We ran r2SCAN meta-GGA on Ca3P2 (space group Pnma) and found that its calculated E$_{gap}$ is 1.36 eV.
We ran HSE06 hybrid DFT on SrAgP (space group P6$_3$/mmc) and found that its calculated E$_{gap}$ is 0.96 eV.
We ran r2SCAN meta-GGA on Na2MoSe4 (space group I-42m) and found that its calculated E$_{gap}$ is 0.69 eV.
When WI$_4$Br$_2$ (space group C2/m) is calculated with HSE06+D3, the calculated E$_{gap}$ is 0.32 eV.
We ran HSE06 hybrid DFT on CsSbI$_4$ (space group Cmcm) and found that its calculated E$_{gap}$ is 0.79 eV.
When Li2BeAs (space group P4/nmm) is calculated with r2SCAN meta-GGA, the calculated E$_{gap}$ is 0.00 eV.
When La$_9$Zn (space group P4/mmm) is calculated with r2SCAN meta-GGA, the calculated E$_{gap}$ is 0.00 eV.
When Tl$_5$SbO$_5$ (space group Cmc2$_1$) is calculated with DD-r2SCANH with spin-orbit coupling, the calculated E$_{gap}$ is 2.40 eV.
When Na2PdCl6 (space group P-31m) is calculated with HSE06 hybrid DFT, the calculated E$_{gap}$ is 2.23 eV.
When Hg2RhSeF5 (space group Cm) is calculated with HSE06 hybrid DFT, the calculated E$_{gap}$ is 2.30 eV.
In the lab, MgWO4 (P2/c) shows a band gap of 4.06 eV (wolframite, monoclinic). When wolframite-type MgWO4 (space group P2/c) is calculated with HSE06 hybrid DFT, the calculated E$_{gap}$ is 4.95 eV.
We ran HSE06 hybrid DFT on RbK(IO3)2 (space group Pm) and found that its calculated E$_{gap}$ is 3.83 eV.